Computed values

| compound | symmetry | case | functional | remark | result | measured |
|---|---|---|---|---|---|---|
| PdIn | Pm-3m | +1.5% biaxial strain in the (111) plane | PET-OMAD-S (machine-learned potential) | - | energy relative to the unstrained cell 5.012 meV/atom; mean in-plane stress, positive in tension 3.074 GPa | - |
| monoclinic C₁₃H₁₀N₄Te₅ | C2 | biaxially strained by +0.75% in the (010) plane | HSE06+D3 | - | calculated smallest direct gap 2.084 eV | - |
| hexagonal ReUB₃ | P6₃/mmc | biaxially strained by +1.2% in the (0001) plane | DFT-r2SCAN | - | volume 11.5 Å³/atom | unstrained ReUB3 (P63/mmc): volume = 11.40 Å³/atom (diffraction) |
| monoclinic TlAgSr₂ | P2₁/m | - | DFT-HSE06 | - | volume 35.2 Å³/atom | - |
| monoclinic Sn₅PbS₆ | C2/m | - | TM | - | formation energy -0.50 eV/atom | - |
| tetragonal Ga₂Se₂Te | I4₁md | - | DFT (LDA) | - | hole mass (harmonic mean over directions) 0.344 m_e | - |
| trigonal Ga₆As₅Sb | P3m1 | keeping the Al₆As₅Sb lattice | DFT-r2SCAN | - | shear modulus (Hill average) 42.82 GPa; Young's modulus (Hill average) 105.2 GPa; elastic constant C11 127.9 GPa; elastic constant C12 38.51 GPa; elastic constant C13 27.64 GPa; elastic constant C33 137.5 GPa | - |
| AgPbOBr | P4/nmm | at 1 GPa | optB88-vdW | - | calculated band gap 0.25 eV | - |
| rhombohedral GeBi₂Te₄ | R3̄m | -3.6% strain along [112̄0], no Poisson relaxation | GFN1-xTB (tight binding) | - | energy relative to the unstrained cell 12.02 meV/atom; uniaxial stress, positive in tension -3.917 GPa | - |
| rhombohedral Hg₃BeTe₃S | R3m | - | DFT (LDA) | doubtful: the gap is so narrow that the bands may be inverted | electron effective mass 0.04 m_e | - |
| hexagonal CuPtCo₄ | P6̄ | - | DFT-PBEsol | - | density of states within about 0.2 eV of the Fermi level 0.907 states/eV per atom; spin polarisation near the Fermi level -67.56 %; largest spin moment on one atom 1.706 μB; magnetocrystalline anisotropy (positive for an easy axis) -0.048 meV/atom; magnetocrystalline anisotropy per volume (positive for an easy axis) -0.678 MJ/m³; orbital moment of the most magnetic element 0.071 μB | - |
| cubic Fe₃Ge | Pm3̄m | biaxially strained by +3% in the (001) plane | TPSS | - | magnetic moment 1.71 μB/atom | unstrained Fe3Ge (cubic, Pm-3m): saturation moment per atom = 1.65 μB |
| tetragonal CoMnGe | I4mm | - | DFT-PBEsol | without LO-TO splitting | highest zone-center phonon 270 cm-1 | - |
| orthorhombic CuIrMoW | Pmm2 | - | rSCAN | - | density of states within about 0.2 eV of the Fermi level 0.648 states/eV per atom; mean Fermi velocity 4.248 10⁵ m/s | - |
| orthorhombic ReRb₃O₄ | Imm2 | uniaxial strain ε = -1.2% along [001] | DFT-PBEsol | - | lattice constant a 6.396 Å; lattice constant b 9.139 Å; lattice constant c 5.908 Å; density 4.872 g/cm³; mean distance to the nearest neighbour 2.150 Å; shortest distance from Re to its first shell of neighbours 1.797 Å | - |
| rhombohedral Zn₄HgCd₃Se₈ | R3m | 1.5 GPa | DFT-PBEsol | - | volume 24.7 Å³/atom | - |